{"formula": "Nb2RuPt3Si4", "sg": "P-4m2", "case": "at 15 GPa", "xc": "r2SCAN meta-GGA", "lattice constant a [Å]": 3.738, "lattice constant c [Å]": 10.38, "density [g/cm³]": 11.27, "mean distance to the nearest neighbour [Å]": 2.412, "mean distance from the Nb site to its 12 nearest neighbours [Å]": 2.906}
{"formula": "CoPt6In", "sg": "P4/mmm", "xc": "r2SCAN meta-GGA", "remark": "not the ground state", "volume [Å³/atom]": 15}
{"formula": "C7H6N4Se", "sg": "P-1", "xc": "TASK", "remark": "doubtful", "electron effective mass [m_e]": 5.19}
{"formula": "IrPt", "sg": "I41/amd", "xc": "HSE06 hybrid DFT", "density of states within about 0.2 eV of the Fermi level [states/eV per atom]": 0.791, "mean Fermi velocity [10⁵ m/s]": 5.805, "shear modulus (Hill average) [GPa]": 153.1, "Young's modulus (Hill average) [GPa]": 399.2, "elastic constant C11 [GPa]": 509.9, "elastic constant C12 [GPa]": 263.2}
{"formula": "SnReTe4", "sg": "P2/m", "xc": "r2SCAN+rVV10", "formation energy [eV/atom]": 0.0}
{"formula": "PtPd3Ni4", "sg": "I4/mmm", "xc": "SevenNet-l3i5 (machine-learned potential)", "elastic constant C44 [GPa]": 96.58, "Poisson's ratio (Hill average)": 0.339, "longitudinal speed of sound in a polycrystal [km/s]": 4.810, "transverse speed of sound in a polycrystal [km/s]": 2.375, "elastic Debye temperature [K]": 334.4}
{"formula": "CrRhPd6", "sg": "P4/mmm", "xc": "optB86b-vdW", "remark": "not the ground state; doubtful", "density of states within about 0.2 eV of the Fermi level [states/eV per atom]": 1.499, "spin polarisation near the Fermi level [%]": 31.07, "largest spin moment on one atom [μB]": 2.884}
{"formula": "V5Tl", "sg": "Cmmm", "xc": "HSE06 hybrid DFT", "elastic Debye temperature [K]": 423.8}
{"formula": "PtCu5", "sg": "P2/m", "xc": "HSE06 hybrid DFT", "bulk modulus [GPa]": 150}
{"formula": "LiAlSe2", "sg": "Cm", "xc": "DSH", "calculated band gap [eV]": 2.3, "experiment": "LiAlSe2 (Pna21): band gap 3.6 eV (powder, optical band gap)"}
{"formula": "Ag3CuS2", "sg": "I41/a", "case": "-0.8% biaxial strain in the (001) plane", "xc": "HSE06 hybrid DFT", "calculated smallest direct gap [eV]": 1.963, "median energy of the optical transitions [eV]": 4.945, "experiment": "unstrained Ag3CuS2 (jalpaite, I41/amd): band gap 1.05 eV (298 K, direct)"}
{"formula": "ZrTiPd2Si2", "sg": "P-4m2", "xc": "HSE06 hybrid DFT", "calculated smallest direct gap [eV]": 1.079, "shear modulus (Hill average) [GPa]": 65.05, "Young's modulus (Hill average) [GPa]": 171.5, "elastic constant C11 [GPa]": 260.7, "elastic constant C12 [GPa]": 82.61, "elastic constant C13 [GPa]": 128.6}
{"formula": "MnTiSb2", "sg": "P-3m1", "case": "spins parallel", "xc": "BLYP+SOC", "calculated band gap [eV]": 0.0}
{"formula": "Au2HgSiS2Se2", "sg": "Fmm2", "xc": "DFT-LDA", "remark": "without LO-TO splitting", "highest zone-center phonon [cm-1]": 456}
{"formula": "CuAgSbO3", "sg": "Pc", "case": "on the lattice of CuAgBiO3", "xc": "GGA-PBEsol", "mean distance to the nearest neighbour [Å]": 2.011, "mean distance from the Sb site to its 6 nearest neighbours [Å]": 2.260}
{"formula": "C32H26P2O4", "sg": "P-1", "xc": "HSE06+D3(BJ)", "electron effective mass [m_e]": 2.18}